First-principles data

formula & symmetry & case & lab value & method & remark & result \\
\hline
3R-MoSe2 & R3m & - & MoSe2 (3-layer polytype, R3m): optical gap = 1.4 eV (nanostructure, 2 layers, 4 K, photoluminescence) & GGA-PBEsol & - & calculated band gap 0.7 eV \\
ferroelectric LiNbO3 & R3c & neutral Li-on-Nb antisite, 40-atom cell, from the pure elements & - & GGA-PBE & - & formation energy E_f 11.9 eV \\
BiSbTe3 & - & neutral Te-on-Sb antisite in a sheet, 20-atom cell, from the pure elements & - & GGA-PBE & - & formation energy E_f 0.9 eV \\
B1 Ga1 Sb2 & R3m, no. 160 & - & - & GGA-PBE & - & density of electronic states g(E) within roughly 0.4 eV on either side of the Fermi level 0.073 states/eV per atom \\
TaAs2 & C2/m & - & - & HSE & doubtful: so small a gap may close between the k-points & calculated band gap 0.1 eV \\
AlInGaAs3 & P1 & - & - & PET-OMat-S+D3(BJ) (machine-learned potential) & - & bulk modulus B_0 64 GPa \\
scheelite-type AgReO4 & - & neutral O monovacancy, 24-atom supercell, referenced to the pure elements & - & LAK & doubtful: it includes the strain energy of another functional's geometry & formation energy E_f 4.1 eV \\
cubic ZrN & - & neutral H interstitial, 32-site supercell & - & r²SCAN & - & density of electronic states g(E) within roughly 0.4 eV on either side of the Fermi level 0.303 states/eV per atom \\
Pb1 Th1 & R-3m, no. 166 & (11-20) surface plane, 5.2 Å thick & - & r²SCAN+SOC & doubtful: it includes the strain energy of another functional's geometry & surface energy 0.9 J m-2 \\
Hf1 O8 Ti2 Zr1 & P-1, no. 2 & - & - & GGA-PBEsol & - & average distance between Zr and its 6 nearest neighbours 2.084 Å \\
InGa2Sn3 & I-4m2 & - & - & GGA-PBE & - & ρ_calc 6.622 g/cm^3; mean distance to the closest neighbouring atom 2.932 Å; a-axis lattice constant 5.684 Å; c-axis length 9.475 Å; average distance between Ga and its 6 nearest neighbours 3.000 Å; average distance between In and its 6 nearest neighbours 3.060 Å \\
Hf1 Ru2 Si2 Sr1 & P4mm, no. 99 & neutral Hf monovacancy, 24-atom supercell, referenced to the pure elements & - & GGA-PBEsol & doubtful: it includes the strain energy of another functional's geometry & formation energy E_f 1.7 eV \\
cubic SrTiO3 & Pm-3m & neutral Ti-on-Sr antisite, 40-atom cell, from the pure elements & - & AM05 & doubtful: it includes the strain energy of another functional's geometry & formation energy E_f 5.3 eV \\
SnSi2CGe2 & Imm2 & (100) surface, 7.2 Å film & - & GGA-PBEsol & - & E_vac − E_F 4.8 eV \\
Se1 V1 & P63/mmc, no. 194 & (11-20) surface plane, 5.5 Å thick & - & HSE03 & not the ground state & magnetization M 0.4 μB per atom \\
1T-PtTe2 & - & neutral Pt monovacancy, 27-site supercell & - & GGA-PBE & - & density of electronic states g(E) within roughly 0.4 eV on either side of the Fermi level 0.436 states/eV per atom \\